Formula  Symmetry  Case  Theory  Volume [Å³/atom]  measured
Hf<sub>2</sub>ZrNiSi<sub>4</sub>  #6  +1% strain applied along the [010] axis  r2SCAN  16.3  -
Mg<sub>3</sub>Zn<sub>2</sub>O<sub>5</sub>  #71  -  PBE+D3(BJ)  9.6  -
HfZrN2  P-6m2  -  LDA  11.4  -
Hf3CN2  C2/m  C2/m order with 50% unlike pairs  SevenNet-0 (machine-learned potential)  12.0  -
Al<sub>2</sub>InGaO<sub>6</sub>  #164  -  PBE  10.6  -
ScInGa<sub>2</sub>O<sub>6</sub>  #146  R3 ordering, 25% unlike pairs  PET-OMat-S+D3(BJ) (machine-learned potential)  11.1  -
SnPbHf<sub>2</sub>O<sub>6</sub>  #38  under biaxial strain of +2% in the (010) plane  r2SCAN  14.5  -
Rh  Fm-3m  -  r2SCAN  13.7  volume 13.75 Å³/atom (diffraction)
MoSTe  #160  under biaxial strain of +2.4% in the (0001) plane  PET-OMat-S+D3(BJ) (machine-learned potential)  20.8  -
orthorhombic MnNiSi  -  -  PBE  11.9  -
LuNbO<sub>4</sub> (lutetium niobate)  #65  pressure: 1.5 GPa  PBE  13.0  -
PbSc<sub>2</sub>ZrO<sub>6</sub>  #155  pressure: 12 GPa  PBEsol  11.8  -
In<sub>2</sub>SbAs  #115  under biaxial strain of +2% in the (001) plane  PET-OMAD-S (machine-learned potential)  31.8  -
Mg<sub>2</sub>Zn<sub>4</sub>SSe<sub>5</sub>  #156  -  MACE-MPA-0+D3(BJ) (machine-learned potential)  23.4  -
TiTaCo<sub>2</sub>  #123  -  EAM (force field)  14.0  -
LuRe<sub>6</sub>Sn<sub>6</sub>  #191  -  PBEsol  18.4  -
RhCo<sub>11</sub>  #25  pressure: 20 GPa  PBEsol  9.9  -
TaN  P63mc  -  PET-OMAD-S (machine-learned potential)  12.8  TaN (P6/mmm): volume 11.28 Å³/atom (diffraction)
In<sub>2</sub>GaAlAs<sub>4</sub>  #160  -1.5% strain applied along the [0001] axis  GFN1-xTB (tight binding)  24.4  -
CrMoN2  P-3m1  -  PET-OMat-S (machine-learned potential)  9.3  -
Fe<sub>7</sub>Co  #229  -2% strain applied along the [110] axis  MACE-MPA-0 (machine-learned potential)  11.7  -
chalcopyrite MgSiN2  I-42d  -2.4% biaxial strain in the (001) plane  CHGNet 0.3.0 (machine-learned potential)  10.6  -
cubic cesium lead chloride  #221  -  SevenNet-l3i5 (machine-learned potential)  37.8  volume 35.22 Å³/atom (diffraction)
VSnS<sub>2</sub>Se<sub>2</sub>  #164  -  PBE+D3(BJ)  20.9  -